With r²SCAN+rVV10, we obtain for ZrTi2S6 [C2/m] a volume of 20.5 Å³ per atom.
Calculations on Tl2HgI4 [I-42m] with r²SCAN+rVV10 yield a volume of 38.1 Å³ per atom.
Calculations on KZn4SnAs2 [R-3m] with r²SCAN yield a volume of 22.8 Å³ per atom.
With HSE06, we obtain for KSi2N3 [Cmc21] a volume of 11.2 Å³ per atom.
Calculations on PrAgSb2 [P4/nmm] with r²SCAN yield a volume of 26.2 Å³ per atom.
With r²SCAN+rVV10, we obtain for LiAsH2 [P-421m] a volume of 14.5 Å³ per atom.
With r²SCAN, we obtain for Ga2Te3 [Cc] a volume of 32.1 Å³ per atom.
With r²SCAN+rVV10, we obtain for TaOI2 [Pmmn] a volume of 26.9 Å³ per atom. In the lab, TaOI2 (C2/m) shows a volume of 26.61 Å³/atom (293 K, diffraction).
Calculations on CsSc(SO4)2 [P-3] with r²SCAN+rVV10 yield a volume of 15.8 Å³ per atom.
Calculations on HfTiH3 [Cmme] with r²SCAN yield a volume of 9.3 Å³ per atom.
With r²SCAN, we obtain for LaCF [C2/m] a volume of 16.6 Å³ per atom.
With r²SCAN, we obtain for RhSi [Pnma] a volume of 13.7 Å³ per atom. When RhSi (P21/c) is measured, the volume is 13.04 Å³/atom (diffraction).
With r²SCAN, we obtain for PbBOF3 [P21] a volume of 11.7 Å³ per atom.
Calculations on GaBiPo [R-3m] with r²SCAN+rVV10 yield a volume of 33.9 Å³ per atom.
Calculations on LaNiSiH [P-6m2] with r²SCAN yield a volume of 15.3 Å³ per atom.
Calculations on scheelite-type ZrSiO4 with r²SCAN yield a volume of 9.9 Å³ per atom. Measurements on it find a volume of 10.09 Å³/atom (diffraction).
With r²SCAN, we obtain for KMn2AsSe [I4mm] a volume of 24.3 Å³ per atom.
Calculations on Li2Be4Al2B3 [I4/mmm] with PBEsol yield a volume of 10.0 Å³ per atom.
With r²SCAN+rVV10, we obtain for In4TeSe3 [P3m1] a volume of 31.1 Å³ per atom.
With r²SCAN, we obtain for BiHg2F5 [Pmc21] a volume of 18.7 Å³ per atom.
Calculations on Li2LaSbTe4 [C2] with r²SCAN yield a volume of 31.6 Å³ per atom.
With r²SCAN+rVV10, we obtain for LiSr2CuH6 [Pm-3m] a volume of 10.6 Å³ per atom.
Calculations on InTaO3 [Fd-3m] with r²SCAN yield a volume of 14.8 Å³ per atom.
Calculations on MgZr2ON2 [I4/mmm] with PBE yield a volume of 11.6 Å³ per atom.
Calculations on hexagonal Pd2Ge [P-62m] with r²SCAN yield a volume of 15.1 Å³ per atom.
With r²SCAN+rVV10, we obtain for CsSnF3 [R3m] a volume of 21.9 Å³ per atom. As measured, CsSnF3 (P21/c) has a volume of 22.72 Å³/atom (296 K, diffraction).
With LDA, we obtain for MgBeI4 [I-4] a volume of 33.9 Å³ per atom.
With r²SCAN+rVV10, we obtain for Ta2OsPdSn2 [P-4m2] a volume of 19.8 Å³ per atom.
With r²SCAN+rVV10, we obtain for AlB2-type HfB2 a volume of 9.8 Å³ per atom. Experimentally, HfB2 (P6/mmm) has a volume of 9.90 Å³/atom (diffraction).
Calculations on perovskite CaSnO3 with r²SCAN yield a volume of 12.4 Å³ per atom. As measured, it has a volume of 12.42 Å³/atom (diffraction).
With r²SCAN, we obtain for SrAgBi2O6 [Cmmm] a volume of 15.7 Å³ per atom.
With r²SCAN+rVV10, we obtain for CsVI3 [Pm-3m] a volume of 37.4 Å³ per atom. Experimentally, CsVI3 (P63/mmc) has a volume of 38.72 Å³/atom (diffraction).